Computed values

PBEsol run on cubic PdS₂ (remark: without LO-TO splitting) finished: maximum zone-center phonon frequency (no LO-TO splitting) = 432 cm⁻¹; vs lab value: PdS2 (Pbca): highest zone-centre phonon 482 cm⁻¹ (film, 10 nm, polarized Raman)
PBEsol run on BaPbTiO₄ in I4mm, #107 (remark: without LO-TO splitting) finished: maximum zone-center phonon frequency (no LO-TO splitting) = 521 cm⁻¹
r2SCAN run on ordered Sn₀.₅GeSi₁.₅N₄ in Pm, #6 (remark: without LO-TO splitting) finished: maximum zone-center phonon frequency (no LO-TO splitting) = 1047 cm⁻¹
PBE run on θ-Al2O3 in C2/m, +1% uniaxial strain along [010], other dimensions held (remark: without LO-TO splitting) finished: maximum zone-center phonon frequency (no LO-TO splitting) = 797 cm⁻¹; vs lab value: unstrained Al2O3 (corundum, R-3c): highest zone-centre phonon 751 cm⁻¹ (ceramic, Raman backscattering)
PBEsol run on LaRu₂Si₂ in I4/mmm, #139 (remark: without LO-TO splitting) finished: maximum zone-center phonon frequency (no LO-TO splitting) = 398 cm⁻¹
PBEsol run on ordered In₀.₇₅Ga₀.₂₅S in Cmmm, #65, at the lattice parameters of In₃GaSe₄ (remark: without LO-TO splitting) finished: maximum zone-center phonon frequency (no LO-TO splitting) = 193 cm⁻¹
PET-OMAD-S (machine-learned potential) run on ordered In₀.₈Al₀.₂Sb in Imm2, #44 (remark: without LO-TO splitting) finished: maximum zone-center phonon frequency (no LO-TO splitting) = 295 cm⁻¹
LDA run on wurtzite GaAs, ε_[112̄0] = -1.5%, uniaxial (remark: without LO-TO splitting) finished: maximum zone-center phonon frequency (no LO-TO splitting) = 279 cm⁻¹; vs lab value: GaAs (P63mc): highest zone-centre phonon 267 cm⁻¹ (nanostructure, Raman scattering at room temperature)
PBE+D3(BJ) run on ordered ZrS₀.₅Se₁.₅ in P3m1, #156 (remark: without LO-TO splitting) finished: maximum zone-center phonon frequency (no LO-TO splitting) = 311 cm⁻¹
LDA run on MoSeTe in P6̄m2, #187, (0001) plane strained biaxially by -3% (remark: without LO-TO splitting) finished: maximum zone-center phonon frequency (no LO-TO splitting) = 347 cm⁻¹
rVV10 run on CrNbS4 in P-6m2 (remark: doubtful; without LO-TO splitting) finished: maximum zone-center phonon frequency (no LO-TO splitting) = 438 cm⁻¹
PET-OMat-S (machine-learned potential) run on D022 TaAl₃ in I4/mmm, #139, ε_[110] = +2%, uniaxial (remark: without LO-TO splitting) finished: maximum zone-center phonon frequency (no LO-TO splitting) = 355 cm⁻¹
PBE run on Sc3AlSi in Pm-3m (remark: without LO-TO splitting) finished: maximum zone-center phonon frequency (no LO-TO splitting) = 469 cm⁻¹
r2SCAN+D3(BJ) run on LiOH in P4/nmm (remark: without LO-TO splitting) finished: maximum zone-center phonon frequency (no LO-TO splitting) = 3856 cm⁻¹; vs lab value: highest zone-centre phonon 3678 cm⁻¹ (powder, infrared absorption)
MACE-MPA-0 (machine-learned potential) run on LaYTe₃ in P3m1, #156 (remark: without LO-TO splitting) finished: maximum zone-center phonon frequency (no LO-TO splitting) = 146 cm⁻¹
PBEsol run on TlGeBrI₂ in Cm, #8 (remark: without LO-TO splitting) finished: maximum zone-center phonon frequency (no LO-TO splitting) = 140 cm⁻¹